Within PET-OMat-S (machine-learned potential), TiSi3C4 [P3m1] is found to have a cell volume per atom of 11.2 A^3/atom. Within HSE06, Fe3Ge [#225] (uniaxial strain ε = +1.2% along [111]) is found to have a cell volume per atom of 12.6 A^3/atom. In the lab, unstrained Fe3Ge (P63/mmc) shows a volume of 12.21 Å³/atom (diffraction). Ag4Rh [#87] (uniaxial strain ε = -2.4% along [001]) was studied in HSE06, where its cell volume per atom equals 16.7 A^3/atom. AgGaO8Se2 [#12] was studied in HSE06, where its cell volume per atom equals 14.2 A^3/atom. Within EAM (force field), MoPd5 [#189] is found to have a cell volume per atom of 15.4 A^3/atom. CdHg4S8Zn3 [#160] was studied in Stillinger-Weber (force field), where its cell volume per atom equals 22.9 A^3/atom. GeSi7 [#8] was studied in r²SCAN0, where its cell volume per atom equals 20.2 A^3/atom. Y2CuAl3 [P3m1] was studied in rev-vdW-DF2, where its cell volume per atom equals 20.6 A^3/atom. Within r²SCAN, TaNbWCu [P4mm] is found to have a cell volume per atom of 15.9 A^3/atom. Within r²SCAN+D3(BJ), SrHfO3 [C2/m] is found to have a cell volume per atom of 15.0 A^3/atom. Within r²SCAN, Ba2GaO6Ru [#225] (remark: not the ground state) is found to have a cell volume per atom of 12.7 A^3/atom. Within PBEsol, Al3P2As [C222] (at 1.5 GPa) is found to have a cell volume per atom of 20.9 A^3/atom. Ta3VWCr [Imm2] was studied in HSE06, where its cell volume per atom equals 15.8 A^3/atom. AlCuRh2 [#225] was studied in r²SCAN, where its cell volume per atom equals 13.0 A^3/atom. CrAlH6 [R-3] was studied in HSE12s, where its cell volume per atom equals 8.5 A^3/atom. CuRu7 [#225] was studied in PBEsol, where its cell volume per atom equals 13.2 A^3/atom. Within HSEsol, InLa2Rh4Zn5 [#65] is found to have a cell volume per atom of 17.8 A^3/atom. Within HSE06, O6Ru2Sr [#162] (+1.6% (10-10) biaxial strain) is found to have a cell volume per atom of 13.8 A^3/atom. C3Lu2N6 [#167] (uniaxial strain ε = +0.8% along [1-100]) was studied in r²SCAN, where its cell volume per atom equals 15.2 A^3/atom. In the lab, unstrained C3Lu2N6 (R-3c) shows a volume of 15.13 Å³/atom (293 K, diffraction). Within LDA, hexagonal tungsten carbide [#187] (uniaxial strain ε = +2.4% along [0001]) is found to have a cell volume per atom of 10.3 A^3/atom. As measured, unstrained WC (P-6m2) has a volume of 10.32 Å³/atom (diffraction). B2PSb [#160] (pressure: 12 GPa) was studied in r²SCAN, where its cell volume per atom equals 13.7 A^3/atom. Mg2S3SeZn2 [#6] was studied in PBEsol, where its cell volume per atom equals 21.7 A^3/atom. As2BaO8Ti [#12] was studied in r²SCAN+D3(BJ)-ATM, where its cell volume per atom equals 14.6 A^3/atom. Ti3Mn3Ir2RhSn3 [Imm2] was studied in r²SCAN+rVV10, where its cell volume per atom equals 14.7 A^3/atom.